Within HISS, LaSnO in P4/nmm is found to have a volume of 23 Å³ per atom.

Within r2SCAN, HfO2 in Pca21 (at 2.5 GPa) is found to have a volume of 11 Å³ per atom. As measured, HfO2 (P21/c) at ambient pressure has a volume of 11.53 Å³/atom (diffraction).

Within AM05, Co3V2 in #139 (at 16 GPa) is found to have a volume of 10 Å³ per atom.

Within HSE06, InCu in #194 (+1.5% uniaxial strain along [1-100]) (remark: doubtful: the k-mesh, or the interpolation on it, may be too coarse) is found to have an energy relative to the unstrained cell of 1.199 meV/atom and a uniaxial stress, positive in tension of 0.881 GPa.

CrTaNb in #74 was studied in r2SCAN, where its lowest optical phonon at the zone centre (negative if imaginary) equals 98.29 cm⁻¹.

Within r2SCAN+D3(BJ), AsFCl2 in #8 (remark: doubtful: it relaxed to a cell whose proportions differ from the given one's by over 8%) is found to have a hole mass (harmonic mean over directions) of 1.561 m_e, a shear modulus (Hill average) of 3.99 GPa, a Young's modulus (Hill average) of 10.38 GPa and a Poisson's ratio (Hill average) of 0.300.

Within vdW-DF-cx, HfTi3Zn4 in I4/mmm is found to have a lowest optical phonon at the zone centre (negative if imaginary) of 78.53 cm⁻¹.

Within rev-vdW-DF2, PtTiS2Se2 in #164 is found to have a formation energy of -0.9 eV per atom.

Within vdW-DF-cx, POBr in #129 is found to have a volume of 16 Å³ per atom.

Pd2CaGe2 in #139 was studied in HSE06, where its formation energy equals -0.8 eV per atom.

Within PET-OMat-S (machine-learned potential), Zn3HgS2Se2 in #25 (remark: without LO-TO splitting) is found to have a highest zone-center phonon of 289 cm⁻¹.

Within r2SCAN, RbMgSbBr6 in P312 (remark: without LO-TO splitting) is found to have a highest zone-center phonon of 244 cm⁻¹.

PdYLiSi in #216 was studied in r2SCAN50, where its calculated band gap equals 2.3 eV.

HgCd2Mg2Te5 in #160 was studied in PET-OMat-S (machine-learned potential), where its elastic constant C44 equals 10.83 GPa, its Poisson's ratio (Hill average) equals 0.340, its longitudinal speed of sound in a polycrystal equals 3.149 km/s, its transverse speed of sound in a polycrystal equals 1.551 km/s and its elastic Debye temperature equals 157.4 K.

Within r2SCAN+rVV10, NiIr2 in #164 is found to have a magnetic moment of 0.2 μB per atom.

Within HSE06, Sn3SeTe2 in #164 (on the lattice of Pb3SeTe2) is found to have a calculated smallest direct gap of 0.331 eV.

Within LDA, CuAlSe2 (copper aluminum diselenide) in #156 is found to have a volume of 21 Å³ per atom. Experiment gives CuAlSe2 (I-42d) a volume of 21.54 Å³/atom (diffraction).

Within HSE06, SnPd2Hf in #225 (on the lattice of LiPd2Sn) (remark: without LO-TO splitting) is found to have a highest zone-center phonon of 191 cm⁻¹.

Within PBEsol, GaNi2Sc3 in #123 is found to have a formation energy of -0.6 eV per atom.

W2ZnSi3 in P4mm was studied in PBEsol, where its volume equals 14 Å³ per atom.

Within r2SCAN, HfMg4SiO8 in #216 is found to have an electron effective mass of 0.40 electron masses.

Sn2Cu2Ca in #12 was studied in r2SCAN, where its density equals 6.361 g/cm³, its mean distance to the nearest neighbour equals 2.668 Å, its lattice constant a equals 10.92 Å, its lattice constant b equals 4.223 Å, its lattice constant c equals 4.803 Å and its β of the conventional cell equals 107.5 °. In experiments on it, a = 10.943, b = 4.222, c = 4.834 Å (diffraction, on the paper's own axes).

Ir2Cu in #164 was studied in PBEsol, where its elastic Debye temperature equals 399.8 K.

AlZnSbTe in #160 (+1% uniaxial strain along [1-100]) was studied in r2SCAN, where its mean transverse strain equals -0.251 %.

InScSrO4 in #36 was studied in PBEsol, where its bulk modulus equals 147 GPa.

Within rVV10, ZrS2Br2 in #12 (+2% biaxial strain in the (001) plane) is found to have a lowest optical phonon at the zone centre (negative if imaginary) of 56.59 cm⁻¹.

Within SevenNet-l3i5 (machine-learned potential), ZnSn2HgS4 in #12 is found to have a lowest optical phonon at the zone centre (negative if imaginary) of -72.51 cm⁻¹.

Within HSE06, AlZnPdRh in #99 (at 12 GPa) is found to have a calculated band gap of 0.0 eV.

Co3Ge in #221 was studied in SevenNet-0 (machine-learned potential), where its lowest optical phonon at the zone centre (negative if imaginary) equals 136.0 cm⁻¹.

Ga2In2NAs3 in #8 was studied in SG4, where its energy of mixing from Ga4NAs3 and In4NAs3 in the Cm structure equals -20.48 meV/atom.

Within PET-OMAD-S (machine-learned potential), Cu5W in #189 is found to have a formation energy of 0.3 eV per atom.

Within PBE0-1/3, Sb2S2Se in #166 is found to have a calculated band gap of 1.9 eV. In experiments on Sb2S2Se (alloy, Pnma), the band gap is 1.42 eV (film, optical transmission).